Simulation summary

At the HSE06+D3 level, BiF3 in Cmcm, #63 (remark: doubtful: two programs disagree under rVV10) shows an average volume per atom of 13.7 Å³ per atom. In the lab, BiF3 (Fm-3m) shows a volume of 12.10 Å³/atom (295 K, diffraction).

At the PBEsol level, TaSTe in F-43m, #216 shows an average volume per atom of 23.7 Å³ per atom.

At the PBEsol level, RbAsS2 in Cc, #9 shows an average volume per atom of 31.4 Å³ per atom.

According to LDA, SrTe in P6_3/mmc, #194 has an average volume per atom of 35.3 Å³ per atom.

At the GFN1-xTB (tight binding) level, Si4CGe3 in P-4m2 shows an average volume per atom of 19.4 Å³ per atom.

At the LDA level, Ca3Se2Te in P-3m1, #164 shows an average volume per atom of 26.2 Å³ per atom.

According to PBEsol, GeSiO4 in I4_1md, #109 (-1% uniaxial strain parallel to [110]) has an average volume per atom of 8.6 Å³ per atom.

According to WC, NaYS2 in R3m, #160 has an average volume per atom of 22.8 Å³ per atom. Experiment gives NaYS2 (R-3m) a volume of 22.49 Å³/atom (302 K, diffraction).

At the HSE06 level, Ba4SnGeSeS7 in P1, #1 shows an average volume per atom of 29.9 Å³ per atom.

According to vdW-DF3-opt2, Rb2NaP in P6_3/mmc, #194 has an average volume per atom of 33.2 Å³ per atom.

At the vdW-DF-cx level, Mg3BN3 in P4/mmm, #123 (-1.5% equibiaxial strain in (001)) shows an average volume per atom of 10.5 Å³ per atom. When unstrained Mg3BN3 (P63/mmc) is measured, the volume is 12.46 Å³/atom (diffraction).

At the LDA level, Sn2AsS in R-3m, #166 shows an average volume per atom of 22.7 Å³ per atom.

According to HSE12+SOC, LaAgZnGa2 in I-4m2, #119 has an average volume per atom of 20.6 Å³ per atom.

At the r2SCAN level, Cd2HgSTe2 in Imm2, #44 shows an average volume per atom of 31.9 Å³ per atom.

At the r2SCAN+SOC level, Ta2Ge3 in I4/mmm, #139 shows an average volume per atom of 16.3 Å³ per atom.

At the rVV10 level, I2Br in C2, #5 shows an average volume per atom of 39.4 Å³ per atom.

At the r2SCAN+D3(BJ) level, ZnTe in P-3m1 shows an average volume per atom of 28.1 Å³ per atom. As measured, ZnTe (F-43m) has a volume of 28.22 Å³/atom (diffraction).

According to SevenNet-0+D3(BJ) (machine-learned potential), LiAlTe2O8 in C2/m, #12 has an average volume per atom of 12.1 Å³ per atom.

According to rev-vdW-DF2, K2Li2SnSe4 in C2/m, #12 has an average volume per atom of 25.3 Å³ per atom.

At the r2SCAN+SOC level, YSn2N3 in P-3m1 shows an average volume per atom of 14.4 Å³ per atom.

At the PET-OMat-S (machine-learned potential) level, Al2BP2As in I-4m2, #119 (+1% uniaxial strain parallel to [100]) shows an average volume per atom of 18.5 Å³ per atom.

At the BEEF-vdW level, YIrZn in Cmcm, #63 shows an average volume per atom of 19.4 Å³ per atom.

According to PBEsol, TiW2Nb3C3 in R3, #146 has an average volume per atom of 13.0 Å³ per atom.

According to LDA, C in R-3m, #166 (+2.4% uniaxial strain parallel to [0001]) has an average volume per atom of 9.1 Å³ per atom. As measured, unstrained C (Fd-3m) has a volume of 5.67 Å³/atom (diffraction).